[hybrid DFT (HSE06)] Rb2PbO2 [P-1]: computed band gap = 2.7 eV
[r2SCAN+U] cubic Fe3CuSr4O12 [No. 229]: energy of formation = -2.1 eV per atom
[evGW0 from r2SCAN] trigonal GeSb4S7 [No. 164]: least direct gap by evGW0 = 0.68 eV
[DFT (r2SCAN)] Ni2InGe [P21/m], interstitial C: binding energy of one added C atom = -2.23 eV, volume that one added C atom takes up = 8.7 Å³, change of the cell's net moment with one C atom added = 0.00 μB
[DFT-PBEsol] rhombohedral Al3VZr2 [No. 166]: density = 5.02 g/cm³, energy above competing phases = 27 meV/atom, states at Fermi level = 0.41 per eV per atom
[DFT (r2SCAN)] trigonal Ga15NiSi16O48 [No. 157]: density = 4.22 g/cm³, energy above competing phases = 106 meV/atom, cohesive energy = 5.65 eV/atom
[DFT (r2SCAN)] delafossite-type CuNdO2, neutral v_{O} defect (remark: 4f moments left out): change of the net moment by a vacancy = 0.00 μB
[HSE06+D3] matlockite-type SrBrF [P4/nmm]: volume = 21 Å³ per atom
[r2SCAN+U] NiGeTeO6 [P42nm]: energy of formation = -1.5 eV per atom
[the study of adsorption in HSE06+D4 (starting from r2SCAN's structures)] (001)-oriented orthorhombic AgPt2Hf surface [No. 59]: adsorption energy of CO by HSE06+D4 = -1.08 eV
[DFT (r2SCAN)] triclinic MgSi24O48 [No. 1], without spin polarization: energy of formation = -2.9 eV per atom
[a hybrid's calculation of manganese's light (HSE06 ΔSCF on r2SCAN+U's structure, scaled to measurement)] paralstonite BaCaC2O6: energy of Mn²⁺'s emission = 2.055 eV
[hybrid DFT (HSE06)] orthorhombic antiperovskite Ca3AsN: computed least direct gap = 1.71 eV, computed band gap with spin-orbit coupling = 1.67 eV
[the study of a defect in HSE06 (with r2SCAN+rVV10's lattice and size correction)] Mg4Se3S [R3m], interstitial Al: defect's deepest level by HSE06, from the nearer band edge = 1.66 eV
[r2SCAN+rVV10] AgZn2InTe4 [I-42m]: computed least direct gap = 1.06 eV
[DFT (r2SCAN)] trigonal Hf6CO2 [No. 162]: energy of formation = -1.5 eV per atom
[r2SCAN+U+rVV10] tetragonal GaFe3Li4O8 [No. 115]: mean surface energy of the equilibrium shape = 1.13 J/m², flatness of the equilibrium shape = 1, elongation of the equilibrium shape = 1.06, sphericity of the equilibrium shape = 0.88, formation energy of a 5 nm particle = -1.938 eV per atom
[DFT (r2SCAN)] (001)-oriented orthorhombic GaCu2Ca2 surface [No. 71]: adsorption energy of whole N2 in r2SCAN = -0.42 eV
[vdW-DF-cx] trigonal NbTa2S6 [No. 162]: barrier to sliding = 3.67 meV/Å², barrier to sliding, at the harder gap if there are two = 3.67 meV/Å²
[DFT (r2SCAN)] Ruddlesden–Popper Zr2Ba3O7: density = 6.07 g/cm³, energy above competing phases = -1 meV/atom, cohesive energy = 6.57 eV/atom
[DFT (r2SCAN)] rhombohedral NiSi64 [No. 166]: shear modulus = 68 GPa, Young's modulus = 165 GPa
[DFT (r2SCAN)] orthorhombic S8O [No. 29]: density = 1.96 g/cm³, energy above competing phases = 51 meV/atom, cohesive energy = 3.06 eV/atom [expt.: density 2.13 g/cm³]
[DFT (r2SCAN)] triclinic Ir2Ca13 [No. 2]: volume = 38 Å³ per atom
[DFT (r2SCAN)] (01-12)-oriented rhombohedral ThPr surface [No. 166]: work function = 3.2 eV
[DFT (r2SCAN)] ScTi2Rh2 [I4/mmm]: density = 6.35 g/cm³, energy above competing phases = 222 meV/atom, cohesive energy = 5.46 eV/atom, states at Fermi level = 1.11 per eV per atom
[DFT (r2SCAN)] ScCrO3 [R3c], (11-20) surface, on: cation (remark: with the H2O split): adsorption energy of H2O on a metal or metalloid ion = -2.16 eV, adsorption energy of H2O on a metal or metalloid ion less that of NH3 = -0.73 eV
[DFT (r2SCAN)] trigonal Ir2PbO6 [No. 162]: volume = 14 Å³ per atom
[DFT (r2SCAN)] hexagonal AgBaAs [No. 194], neutral v_{Ba} defect: change of the net moment by a vacancy = 0.00 μB
[r2SCAN+rVV10] monoclinic GeI2Br [No. 12]: shear modulus = 6 GPa, Young's modulus = 14 GPa
[r2SCAN+rVV10] orthorhombic SO2 [No. 41]: shear modulus = 6 GPa, Young's modulus = 16 GPa
[DFT (r2SCAN)] cubic Rh2PdSe4 [No. 227]: density = 7.42 g/cm³, energy above competing phases = 2 meV/atom, cohesive energy = 4.06 eV/atom, states at Fermi level = 0.46 per eV per atom
[r2SCAN+U] rhombohedral CrHo3O6 [No. 148] (remark: 4f moments left out; the magnetic order is undecided): net moment = 0.3 μB per atom